TiMn4BeGa2 in R3m / r²SCAN / mean atomic volume: 13.7 Å³/atom
zinc-blende manganous oxide / HSE06 / mean atomic volume: 13.1 Å³/atom; vs measured: MnO (Fm-3m): volume = 10.97 Å³/atom (diffraction)
RbAl2F6 in R-3m / r²SCAN / ρ: 3.24 g/cm³ / E_hull (compound itself excluded from the hull): 178 meV/atom / cohesion energy: 4.87 eV per atom
RbFe2S3 in Cmcm / r2SCAN+rVV10 / largest atomic magnetic moment: 3.06 μ_B / saturation magnetization: 0.00 T / energy of the lowest non-ferromagnetic order relative to the ferromagnetic state: -528 meV per magnetic atom